Computed values

Task: estimate the MACE-MPA-0 (machine-learned potential) result for ZnAu2PbSn2 (R3m).
Answer: volume 25.2 Å³ per atom

Task: estimate the r²SCAN result for L12 Ag3Au.
Answer: volume 17.3 Å³ per atom

Q: What does GGA-PBEsol give for monoclinic Sn2WO5 (C2/m, #12)?
A: The volume is 16.5 Å³ per atom.

Task: estimate the GGA-PBEsol result for rhombohedral Si5CGe4 (R3m, #160) (+1% biaxial strain in the (0001) plane).
Answer: volume 19.3 Å³ per atom

Task: estimate the GGA-PBEsol result for trigonal NiCuAl (P3m1, #156).
Answer: volume 12.1 Å³ per atom

Q: What does GGA-PBE give for Cd2MgS2Se (Imm2)?
A: The volume is 26.1 Å³ per atom.

Q: What does GGA-PBE give for HfNb3N4 (Cm)?
A: The volume is 10.9 Å³ per atom.

Q: What does GGA-PBEsol give for rhombohedral Y4GaN5 (R-3m, #166)?
A: The volume is 13.3 Å³ per atom.

Task: estimate the PET-MAD-S 1.6+D3(BJ) (machine-learned potential) result for rhombohedral Bi2Te3 (R-3m, #166).
Answer: volume 35.0 Å³ per atom
In the lab, it shows a volume of 33.95 Å³/atom (diffraction).

Task: estimate the AM05 result for MnN (P63mc).
Answer: volume 9.5 Å³ per atom

Q: What does revPBE+D3 give for orthorhombic Na2O (Pnma, #62)?
A: The volume is 13.2 Å³ per atom.
Experiment gives Na2O (Fm-3m) a volume of 14.25 Å³/atom (diffraction).

Q: What does WC give for C (Fd-3m) (at 12 GPa)?
A: The volume is 5.6 Å³ per atom.
When C (Fd-3m) at ambient pressure is measured, the volume is 5.67 Å³/atom (293 K, diffraction).

Task: estimate the r²SCAN result for trigonal CdZnO2 (P3m1, #156).
Answer: volume 13.9 Å³ per atom

Task: estimate the MACE-MPA-0 (machine-learned potential) result for MnFePtNi (P4mm) (+3% biaxial strain in the (100) plane).
Answer: volume 13.8 Å³ per atom

Task: estimate the PET-OMat-S+D3(BJ) (machine-learned potential) result for ScInSiGeO7 (P1).
Answer: volume 12.4 Å³ per atom

Task: estimate the r²SCAN result for monoclinic GeSi3O8 (C2, #5) (-2.4% biaxial strain in the (001) plane).
Answer: volume 13.7 Å³ per atom

Task: estimate the SevenNet-l3i5 (machine-learned potential) result for trigonal Co3Ni2Cu (P-3m1, #164).
Answer: volume 11.0 Å³ per atom

Task: estimate the r2SCAN+rVV10 result for rhombohedral GaPbTe (R-3m, #166) (-0.5% biaxial strain in the (0001) plane).
Answer: volume 31.7 Å³ per atom

Task: estimate the DFT-LDA result for orthorhombic BaZnOS (Cmcm, #63).
Answer: volume 18.5 Å³ per atom
Experimentally, BaZnOS (Cmcm) has a volume of 19.47 Å³/atom (240 K, diffraction).

Q: What does DFT-LDA give for tetragonal ZrGeO4 (I-4m2, #119) (+1.5% biaxial strain in the (110) plane)?
A: The volume is 12.3 Å³ per atom.
Experimentally, unstrained ZrGeO4 (I41/a) has a volume of 10.41 Å³/atom (diffraction).

Task: estimate the PET-MAD-S 1.6 (machine-learned potential) result for orthorhombic Mg3ZnO4 (Pmmm, #47).
Answer: volume 9.4 Å³ per atom

Task: estimate the DFT-LDA result for rhombohedral SiSn (R-3m, #166).
Answer: volume 25.7 Å³ per atom

Task: estimate the PET-OMat-S (machine-learned potential) result for orthorhombic CaHfO3 (Pnma, #62) (+1% biaxial strain in the (100) plane).
Answer: volume 13.1 Å³ per atom

Q: What does GGA-PBEsol give for tetragonal Ag3Ga4 (I4/mmm, #139)?
A: The volume is 17.0 Å³ per atom.